ordered MgSe₀.₂₅Te₀.₇₅ in P4̄m2, tetragonal, biaxially strained by +1.5% in the (100) plane, cell otherwise fixed by MACE-MPA-0 (machine-learned potential) (remark: without LO-TO splitting) -> highest Γ-point phonon frequency 268 cm⁻¹
ScAlO3 in R-3 by DFT (LDA) (remark: doubtful) -> hole conductivity effective mass (directional harmonic mean) 1.926 m_e
WVS₂Se₂ in P3m1, trigonal, biaxial ε∥ = -1.2%, (0001) plane by DFT (LDA) -> net magnetic moment μ 0.00 μ_B/atom
ordered Mg₀.₆Zn₀.₄O in I4/mmm, tetragonal, at a pressure of 20 GPa by vdW-DF-cx -> V/N 8.8 Å^3/atom
Pb4Se3Te in C2/m, +1.5% biaxial strain in the (100) plane by DFT-PBEsol -> distance from Se to its farthest first-shell neighbor 3.096 Å, strain perpendicular to the (100) plane -1.655 %
WGe₂SiO₈ in Cmm2, orthorhombic by DFT (LDA) -> V/N 9.6 Å^3/atom
InGaAl₄N₆ in P3m1, trigonal, biaxially strained by +1.5% in the (0001) plane, cell otherwise fixed by PET-OMat-S (machine-learned potential) -> energy difference ΔE with respect to the unstrained lattice 6.751 meV atom⁻¹, average in-plane normal stress (+ tensile, − compressive) 5.975 GPa
zirconium(IV) selenide in Pbcn, orthorhombic by HSE06@PBE -> calculated minimum vertical band gap 0.940 eV [observed: ZrSe2 (P-3m1): smallest direct gap 1.61 eV]
CoB in Pnma, -3.6% uniaxial strain along [100], other dimensions held by DFT (LDA) -> energy difference ΔE with respect to the unstrained lattice 15.79 meV atom⁻¹, applied uniaxial stress (σ > 0 for tension) -19.80 GPa
CoNiPBr in P3m1, trigonal by DFT (r2SCAN) -> mean Fermi velocity ⟨vF⟩ 3.150 10⁵ m/s, max. atomic spin moment ms 2.049 μ_B
rutile titanium(IV) oxide in P4₂/mnm, tetragonal by DFT-PBEsol -> Hill-averaged shear modulus GH 110.2 GPa, polycrystalline Young's modulus (Hill) 284.5 GPa, stiffness matrix element C11 275.2 GPa, stiffness matrix element C12 197.8 GPa, stiffness matrix element C13 160.9 GPa [observed: shear modulus 110 GPa (rutile, 298 K), Young's modulus 283 GPa (rutile, ceramic), C11 267.4 GPa (rutile, single crystal), C12 176 GPa (rutile, single crystal, 293 K), C13 149 GPa (rutile, single crystal, 293 K)]
Tl2MnCoCl6 in P-3m1 by PET-OMat-S (machine-learned potential) -> lowest optical-branch frequency at the BZ center (negative for an imaginary mode) -27.11 cm⁻¹
MnNi₅O₈ in F4̄3m, cubic by PBE+U -> net magnetic moment μ 0.93 μ_B/atom
Na2PtSi2 in P-3m1 by PET-MAD-S 1.6 (machine-learned potential) (remark: without LO-TO splitting) -> highest Γ-point phonon frequency 660 cm⁻¹
wurtzite aluminium nitride in P6₃mc, hexagonal, with the lattice vectors of GaN by DFT-PBEsol -> lowest optical-branch frequency at the BZ center (negative for an imaginary mode) 233.2 cm⁻¹, mean high-frequency relative permittivity 4.754, orientationally averaged refractive index in the long-wavelength limit 2.180, birefringence n∥ − n⊥ relative to the optic axis 0.059 [observed: unstrained AlN (P63mc): electronic permittivity 4.6, refractive index 2.154 (at 589 nm)]
VWN₂ in R3̄m, rhombohedral, at a pressure of 10 GPa by DFT-PBEsol (remark: doubtful) -> V/N 9.1 Å^3/atom
monoclinic HfO2 in P21/c, +3% biaxial strain in the (100) plane by GW (G0W0@PBE) -> calculated electronic band gap 5.45 eV [observed: unstrained HfO2 (monoclinic, P21/c): band gap 6.0 eV (approximate)]
SnGeS4 in P-3m1, on the lattice of SnGeSe4 by rev-vdW-DF2 -> calculated minimum vertical band gap 0.350 eV
PbBiFeTiO6 in Imm2, -0.5% biaxial strain in the (100) plane by DFT-PBEsol -> electron effective mass m* 1.46 m_e
ordered Ga₀.₇₅Al₀.₂₅P₀.₂₅As₀.₇₅ in Amm2, orthorhombic, +1.6% [010] uniaxial strain by DFT-PBE -> distance from Al to its farthest first-shell neighbor 2.469 Å, mean transverse strain ε_trans -0.357 %
MnFe₂ in Fmmm, orthorhombic, biaxial ε∥ = +1.6%, (010) plane by DFT-PBE -> distance from Fe to its farthest first-shell neighbor 2.505 Å, strain perpendicular to the (010) plane -1.380 %
K2Zn3P2Br2 in Ima2, +3% shear strain between [001] and [100] by DFT-PBE -> electron effective mass m* 0.28 m_e
BaPd5 in P6/mmm by optB88-vdW -> DOS near EF (about ±0.2 eV) 0.876 states/eV per atom
ZrSnS₂Se₂, 2D sheet, biaxially strained in plane by -1% by DFT (r2SCAN) -> EA 6.19 eV
MnInAl in Fmmm, orthorhombic, biaxial ε∥ = -2.4%, (010) plane by PET-OMat-S (machine-learned potential) -> V/N 17.7 Å^3/atom
MnFe₂Co in C2/m, monoclinic by SevenNet-0 (machine-learned potential) (remark: doubtful: it relaxed to a cell whose proportions differ from the given one's by over 8%) -> E_form -0.02 eV per atom
Hf3ZrO8 in P-42m, -2.4% biaxial strain in the (001) plane by PET-MAD-S 1.6+D3(BJ) (machine-learned potential) -> energy difference ΔE with respect to the unstrained lattice 25.03 meV atom⁻¹, average in-plane normal stress (+ tensile, − compressive) -15.61 GPa
PtNi₃Ge₂Si₂ in Pm, monoclinic, +0.5% [010] uniaxial strain by DFT (LDA) -> DOS near EF (about ±0.4 eV) 0.300 states/eV per atom
ordered Ta₀.₅Nb₀.₅C in P6̄, hexagonal by PET-MAD-S 1.6 (machine-learned potential) -> lowest optical-branch frequency at the BZ center (negative for an imaginary mode) 131.3 cm⁻¹
rutile GeO2 in P42/mnm by LAK -> V/N 9.6 Å^3/atom [observed: volume 9.21 Å³/atom (diffraction)]
Tb4CoZn4Ge6 in Cmc21 by DFT-PBE -> E_form -0.46 eV per atom
ordered In₀.₈₇₅Ga₀.₁₂₅Te₀.₅Se₀.₅ in Pm, monoclinic by r²SCAN+D3(BJ) -> unit cell dimension a 7.168 Å, b lattice parameter 4.143 Å, c 17.33 Å, calculated density 5.485 g/cm³, average distance from each atom to its closest neighbor 2.682 Å, conventional unit cell angle β 90.30 deg